First-principles data

## Co5 Cu1 (space group P2/m), -3% biaxial strain in the (010) plane
TPSS results
total magnetic moment per atom: 1.33 μB/atom

## Co2 Nb1 (space group P63/mmc), -1.5% uniaxial strain along [0001]
DFT (PBEsol) results
total magnetic moment per atom: 0.28 μB/atom

## 1:2 ordered perovskite barium nickel niobate
HSE06 hybrid DFT results
total magnetic moment per atom: 0.13 μB/atom
lab value: saturation moment per atom = 0.1467 μB (polycrystal, in a saturating field, 1.4 K, high-field DC magnetization)

## Ba1 Co1 P2 V1 (space group I-4m2), at 6 GPa
MN15-L results
total magnetic moment per atom: 0.46 μB/atom

## Ti5Co4Pt (space group P4/mmm)
r2SCAN+rVV10 results
total magnetic moment per atom: 0.33 μB/atom

## Co3 H8 O12 P2 (space group P21/c)
r2SCAN meta-GGA results
total magnetic moment per atom: 0.36 μB/atom

## Y6Fe4AgAu (space group I4/mmm)
GAM results
total magnetic moment per atom: 0.71 μB/atom

## MnCr2SnO6 (space group R3)
TPSS results
total magnetic moment per atom: 0.10 μB/atom

## TaMnIrRh (space group I-4m2)
HSE06 hybrid DFT results
remark: doubtful: it relaxed to a cell whose proportions differ from the given one's by over 8%
total magnetic moment per atom: 0.00 μB/atom

## Fe7Ni (space group Cmmm), +3.6% biaxial strain in the (001) plane, other dimensions held
vdW-DF-C09 results
total magnetic moment per atom: 2.11 μB/atom

## Co4 Ir3 (space group R3m), +2% uniaxial strain along [1-100]
DFT-LDA results
total magnetic moment per atom: 0.88 μB/atom

## Hf1 Pt1 S6 V1 (space group P312)
v2-sregTM results
total magnetic moment per atom: 0.11 μB/atom

## F12 Ni1 Ta2 (space group P-1)
DFT (PBEsol) results
total magnetic moment per atom: 0.13 μB/atom

## Mn2 Ru3 Zn1 (space group P-3m1)
r2SCAN meta-GGA results
remark: doubtful
total magnetic moment per atom: 0.86 μB/atom

## Mn3Rh (space group P-4m2)
DFT (PBEsol) results
total magnetic moment per atom: 0.00 μB/atom

## Ir5 Mn1 Ta2 (space group Amm2)
r2SCAN meta-GGA results
total magnetic moment per atom: 0.39 μB/atom